Computed values

GGA-PBEsol gives the B_Co (q = 0) defect (3-fold site) in Co12CeB6 [#166] (38-atom cell) a density of states N(E) averaged over approximately EF ± 0.4 eV of 1.045 states/eV per atom, a degree of spin polarisation around EF of -23.47 %, a total spin moment per cell of 8.95 Bohr magnetons and a highest spin magnetic moment among all atomic sites of 0.815 Bohr magnetons.

GGA-PBEsol gives the (010) surface of Sc2FeSi2 [C2/m] (3.9 Å film) a surface energy γ of 2.17 J/m^2.

PET-OMat-S (machine-learned potential) gives the (10-10) surface of Fe7GaAl4 [P-3m1] (7.0 Å film) (remark: doubtful: the cells may differ in a second way, such as a distortion that only some of them made, so their differences needn't come from the stated change) a surface energy γ of 1.96 J/m^2.

r²SCAN predicts that Co3Se4 [C2/m] has a density of states N(E) averaged over approximately EF ± 0.4 eV of 0.393 states/eV per atom, a degree of spin polarisation around EF of -14.18 %, a shear modulus (VRH average) of 45.40 GPa, a polycrystalline Young's modulus (Hill) of 110.0 GPa, a highest spin magnetic moment among all atomic sites of 1.964 Bohr magnetons and an isotropic Poisson ratio (VRH) of 0.211.

r²SCAN gives the V_Ga (q = 0) defect (5-fold site) in AlGa3Au4Sr2 [#115] (30-atom cell, from the pure elements) a formation energy of 1.17 eV.

r²SCAN predicts that the Ta_Sn defect in NiAs-type SnAu (1 in 16) (remark: doubtful) has a ΔE_sub of 2.32 eV.

HSE gives a (10-10)-oriented slab of GaLa6Sb2 (about 15 Å thick (on the ordered crystal's own axes), with Lu for the outermost La) a calculated band gap of 0.00 eV.

WC gives the Pb_In defect (6-fold site) in In3Pd2 [#164] (3.7% Pb) a density of states N(E) averaged over approximately EF ± 0.4 eV of 0.291 states/eV per atom.

HSE12s predicts that the (010) surface of BaInTaO5 [C2/c] (9.7 Å film) has a calculated direct gap Eg,dir of 2.756 eV.

HSE predicts that CaPS3 [#14] has a length of lattice vector a of 6.599 Å, a lattice parameter b of 7.328 Å and a c-axis lattice parameter of 11.16 Å. As measured, it has a = 6.532, b = 7.281, c = 11.101 Å (on the paper's own axes).

GGA-PBEsol predicts that NbTi3C2N2 [#160] has a softest optical mode frequency at q = 0 (negative if unstable) of 145.8 cm⁻¹.

r2SCAN+D3(BJ) gives a free-standing 2D crystal of HfTeHI [#160] (2 layers) (remark: doubtful) an E_vac − E_VBM of 3.26 eV.

r2SCAN+rVV10 predicts that the V_Cr (q = 0) defect in TaCrCa2O6 [#12] (40-atom cell, from the pure elements) (remark: not the ground state) has a formation energy of 8.94 eV.

BEEF-vdW predicts that the Mo_Ta defect (site 1 of 3) in InTa5 [#12] (1 in 20) has a density of states N(E) averaged over approximately EF ± 0.4 eV of 0.866 states/eV per atom.

MS1 predicts that V2TiTaSi2 [#99] (remark: doubtful: it includes the strain energy of another functional's geometry) has a ΔE_mix vs. P4/nmm TaVSi and P4/nmm TiVSi of -18.19 meV per atom.

GGA-PBEsol predicts that the V_Cd (q = 0) defect (site 5 of 6) in Cd6SSe4Te [#8] (36-atom cell) has a calculated largest gap near EF of 0.585 eV and a calculated E_gap (HOMO-LUMO) of 0.000 eV.

r²SCAN gives a (110)-oriented slab of ZnCuTi4 (about 10 Å thick, with Ag for the outermost Cu) a density of states N(E) averaged over approximately EF ± 0.2 eV of 0.731 states/eV per atom, a degree of spin polarisation around EF of 13.02 % and a highest spin magnetic moment among all atomic sites of 1.160 Bohr magnetons.

r²SCAN gives the NiMnSrGe2 (100) surface [#119] (4.1 Å film) a magnetization M of 0.84 Bohr magnetons per atom.

r2SCAN+rVV10 gives CoSeBr [#59] a volume per atom of 20.9 Å³/atom.

mBEEF gives a neutral In interstitial in In2GaAl3P6 [Pm] (24-atom cell, from the pure elements) (remark: doubtful: it includes the strain energy of another functional's geometry) a formation energy of 4.28 eV.

HSE predicts that the V_Sn (q = 0) defect (site 6 of 8) in Sn8Cu5Au3 [#156] (48-atom cell) has a density of states N(E) averaged over approximately EF ± 0.4 eV of 0.300 states/eV per atom.

HSE gives Ni2Pd2ScY11 [#1] (middle pair) a calculated E_gap (HOMO-LUMO) of 0.000 eV.

MACE-MPA-0 (machine-learned potential) predicts that the Al4NiRh2Ir (10-10) surface [#166] (6.0 Å film) has a surface energy γ of 2.02 J/m^2.

LAK gives the P_O defect in In2BaO4 [#141] (1 in 16) a total spin moment per cell of 1 Bohr magnetons and a highest spin magnetic moment among all atomic sites of 0.330 Bohr magnetons.